| Compound | Symmetry | Case | measured | Functional | Result |
|---|---|---|---|---|---|
| Al6PtRh5 | Cmmm | - | - | HSE06 | formation energy per atom -1.3 eV per atom |
| Ni7Pt5 | Pmmm | - | - | MEAM (force field) | G_Hill 76.21 GPa; modulus of elasticity (Hill average) 205.3 GPa; structural energy difference relative to the P2 form 8.17 meV atom⁻¹; Hill-averaged Poisson ratio 0.347; speed of sound (longitudinal, polycrystalline) 4.642 km s⁻¹; vt (polycrystal) 2.249 km s⁻¹ |
| Ag2Se3 | Fdd2 | - | - | PBEsol | density 6.286 g/cm^3; mean nearest-neighbour distance 2.495 Å; length of lattice vector a 12.48 Å; b-axis length 17.82 Å; unit-cell parameter c 4.303 Å; average Se-site bond length (first coordination sphere) 2.439 Å |
| AlZn3ScO6 | R3m | - | - | rigid-ion Morse (force field) | B0 181 GPa |
| V2MgO4 | I41/amd | at 10 GPa | V2MgO4 (I41/amd) at ambient pressure: ordered moment = 0.7 μB (for V, neutron diffraction) | PBEsol+SOC | maximum site-projected spin moment 1.522 μ_B; maximum absolute m_orb over all atomic sites 0.046 μ_B |
| ZnPb3SSe3 | Amm2 | at 1 GPa | - | GW (G0W0 from HSE06) | calculated band gap Eg 0.9 eV |
| Ni3Ti5 | P4/mmm | - | - | MEAM (force field) | B0 131 GPa |
| NiCoAl3 | P3m1 | on the lattice of Al3NiPt | - | HSE06 | C33 195.3 GPa; C44 69.46 GPa; Hill-averaged Poisson ratio 0.207; speed of sound (longitudinal, polycrystalline) 6.392 km s⁻¹; vt (polycrystal) 3.885 km s⁻¹; Debye temperature from elastic constants 520.9 K |